When MgSb2O6 (No. 113) is calculated with DFT (r2SCAN), the density is 5.831 g/cm³, the mean distance to the nearest neighbour is 1.934 Å, the lattice constant a is 4.688 Å and the lattice constant c is 9.427 Å. Experiment gives MgSb2O6 (byströmite, P42/mnm) a density of 5.99 g/cm³ (calculated from X-ray cell).

We ran LAK on antifluorite Rb2O (remark: without LO-TO splitting) and found that its highest zone-center phonon frequency is 186 cm⁻¹.

When Mn4GaAlB4 (Cmmm) is calculated with DFT (PBEsol), the volume is 9 Å³ per atom.

When RbLiMgF4 (No. 123) is calculated with DFT-LDA, the mean electron effective mass is 0.56 electron masses.

When HfTiO4 (No. 119) (shear strain of +0.75% between the [110] and [001] directions) is calculated with MACE-MPA-0+D3(BJ) (machine-learned potential) (remark: doubtful: the cells may differ in a second way, such as a distortion that only some of them made, so their differences needn't come from the stated change), the energy relative to the unstrained cell is -0.889 meV/atom and the shear stress is 0.892 GPa.

We ran HSE06@PBE on In2GeSiO7 (No. 8) and found that its computed band gap is 4.2 eV.

When MoN (No. 194) is calculated with DFT (PBE), the volume is 10 Å³ per atom. When MoN (P63mc) is measured, the volume is 10.01 Å³/atom (diffraction).

When Mo3NbC3Si (Immm) is calculated with DFT (PBEsol), the density of states within about 0.2 eV of the Fermi level is 0.699 states/eV per atom.

When Zr5S8Se2 (No. 164) (constrained to the Sn5S8Se2 lattice) is calculated with DFT (PBEsol), the mean electron effective mass is 0.57 electron masses.

When SrMgSeTe (R3m) is calculated with DFT (PBE), the elastic constant C13 is 27.78 GPa, the elastic constant C33 is 76.14 GPa and the elastic constant C44 is 24.57 GPa.

We ran DFT (PBE) on PtPd (No. 141) (shear strain of +3.6% between the [001] and [110] directions) and found that its mean distance to the nearest neighbour is 2.749 Å, its shortest distance from Pt to its first shell of neighbours is 2.747 Å and its longest distance from Pt to its first shell of neighbours is 2.825 Å.

When MnCo2Pd (No. 25) (constrained to the MnCo2Ni lattice) is calculated with DFT (PBEsol), the net magnetic moment is 1.2 μB per atom.

When Sn8S3Se3Te2 (No. 6) (uniaxially strained by -3% along [100]) is calculated with rev-vdW-DF2 (remark: doubtful: the k-points may have missed a band edge, or a crossing of bands), the computed band gap is 0.4 eV.

We ran SCAN on SrAl2PbO6 (No. 155) (remark: doubtful: so small a gap may close between the k-points) and found that its computed band gap is 0.1 eV.

We ran DFT-LDA on Nb2SSe2Te (No. 156) (ordered P3m1 structure with 19% unlike-atom pairs) (remark: doubtful: it includes the strain energy of another functional's geometry) and found that its formation energy is -0.8 eV per atom.

When rock-salt KCl (Fm-3m) is calculated with DFT-LDA, the computed band gap is 5.3 eV. Measurements on it find a band gap of 8.5 eV.